According to DFT (PBEsol), AuBeSb (P6_3mc, hexagonal) has a lattice constant a of 4.342 Å, a lattice constant c of 7.202 Å, a density of 9.254 g/cm³, a mean distance to the nearest neighbour of 2.458 Å and a shortest distance between two atoms of 2.426 Å. According to DFT (PBE), the (11-20) surface of Hg3SeTe2 (P3m1) (4.5 Å film) has an electron affinity of 3.5 eV. According to PBE0@PBE, delta-gallium selenide has a calculated band gap of 2.2 eV. Measurements on GaSe (P63mc) find a band gap of 2.3 eV (film, 3 layers, 77 K, scanning tunnelling spectroscopy). According to DFT (r2SCAN), Ru_Ir in A15 Cr3Ir (25% Ru doping) has a lattice constant a of 4.601 Å, a mean distance from the doped site to its 12 nearest neighbours of 2.557 Å and a change in volume per atom of -0.287 %. According to DFT (r2SCAN), the (11-20) surface of SnSi5 (P3m1) (8.0 Å film, hydrogen-capped) has a distance between the film's outermost nuclei other than H of 6.366 Å and a shortest distance between two atoms other than H of 2.343 Å. According to DFT (PBE), neutral Vac_Hf in CrHfN3Nb (P3m1, trigonal) (24-atom host supercell) (remark: doubtful: the cells may differ in a second way, such as a distortion that only some of them made, so their differences needn't come from the stated change) has a mean outward shift of the defect site's first shell of neighbours of 0.122 Å and a largest shift of a host atom of 0.405 Å. At the MACE-MPA-0 (machine-learned potential) level, HfZnZr(110) surface (I4mm, tetragonal) (d_slab = 4.5 Å) shows a surface energy of 1.5 J/m2. At the DFT (PBE) level, Fe3Ni2(010) surface (Fmmm, orthorhombic) (d_slab = 3.8 Å) shows a net magnetic moment of 2.0 μB/atom. According to PBEsol0, neutral Vac_Si (site 5 of 10) in ordered Sn0.0625Ge0.0625Si0.875 (Cm, monoclinic) (32-atom host supercell) (remark: doubtful: the step to a band edge, which was taken from another method's bands, may not hold here) has a calculated gap between filled and empty levels of 0.000 eV. At the LAK level, Te_Br (4-fold site) in AgBr2Cs (P2_1/m, monoclinic) (1 out of 16) shows a calculated widest gap near the Fermi level of 2.043 eV and a calculated gap between filled and empty levels of 0.326 eV. According to PW91, the (001) surface of Ni3Sn4 (C2/m) (15.3 Å film) (remark: doubtful: it includes the strain energy of another functional's geometry) has a surface energy of 1.0 J/m2. At the DFT (LDA) level, ordered In0.5Al0.5N(010) surface (Pmn2_1, orthorhombic) (d_slab = 11.8 Å) (remark: doubtful: it includes the strain energy of another functional's geometry) shows a surface energy of 3.7 J/m2. According to r2SCAN+D3(BJ)-ATM, ordered Mg0.5Zn0.5O (R3m, rhombohedral) has a volume of 12 Å³/atom. According to DFT (PBE), a neutral Li interstitial in LiFeAs (P4/nmm) (24-atom cell, from the pure elements) (remark: doubtful) has a formation energy of 0.1 eV. According to DFT (PBE), N substituting for O (site 2 of 2) in GaAlO3 (R32) (16.7% N) has a calculated widest gap near the Fermi level of 2.362 eV and a calculated gap between filled and empty levels of 0.357 eV. In experiments on GaAlO3 (alloy, R-3c), the band gap is 6.45 eV (film, XPS energy-loss onset). According to DFT (PBEsol), neutral Vac_In (site 2 of 2) in AlIn2Sb3 (P3m1, trigonal) (vs. pure elements, 24 atoms/cell) (remark: doubtful) has a formation energy of 2.0 eV.